Computed values

| Compound | Space group | Case | Theory | Remark | Result | observed |
|---|---|---|---|---|---|---|
| Al2AsSb(11-20) | R3m | 10.4 Å film | revTPSS | - | electron affinity 4.56 eV | - |
| LaNiSi | I41md | - | DFT (LDA) | - | lattice constant a 4.113 Å; lattice constant c 13.63 Å | a = 4.18, c = 14.078 Å (powder XRD) |
| ZrSc2Ru3P3 | Amm2 | - | WC | - | density of states within about 0.4 eV of the Fermi level 0.471 states/eV per atom | - |
| InGaAsSb | P3m1 | (11-20) surface, 4.3 Å film | DFT-PBEsol | - | surface energy 0.34 J/m² | - |
| NbWSe4 | P-6m2 | neutral Se_W defect, 24-atom cell, from the pure elements | PET-OMat-S (machine-learned potential) | doubtful: it includes the strain energy of another functional's geometry | formation energy 4.19 eV | - |
| InGa3Se3S | P3m1 | Pb_In defect, under +2% of biaxial strain in the (0001) plane (on the ordered crystal's own axes), 1 in 4 | PBE+D3(BJ) | - | substitution energy 1.38 eV | - |
| MnP-type NiGe(1 0 0) | - | 8.0 Å film | DFT-r2SCAN | - | work function 4.77 eV | - |
| B1 ZnO(1 1 0) | - | 12.1 Å film | DFT-HSE06 | - | calculated band gap 1.63 eV | bulk ZnO (hexagonal): band gap 3.3 eV (298 K, direct, approximate) |
| Mg3ZnSO3 | Amm2 | - | LDA (VWN) | - | calculated band gap 1.11 eV | - |
| β-Ag2Te(0 1 0) | P21/c | 6.8 Å film | r2SCAN+D4 | doubtful: it includes the strain energy of another functional's geometry | surface energy 0.38 J/m² | - |
| B3P2Sb | P3m1 | - | DFT-PBE | - | lattice constant a 3.394 Å; lattice constant c 8.352 Å; density 4.307 g/cm³; mean distance to the nearest neighbour 2.001 Å; shortest distance between two atoms 1.925 Å | - |
| m-HfO2(0 1 0) | - | 5.2 Å film | revPBE | - | electron affinity 1.76 eV | HfO2 (phase not stated): electron affinity 2.7 eV |